Computed values

skippenite (Bi₂Se₂Te)
functional: rev-vdW-DF2
atomic volume: 30.8 Å3/atom
measured: volume = 29.43 Å³/atom (diffraction)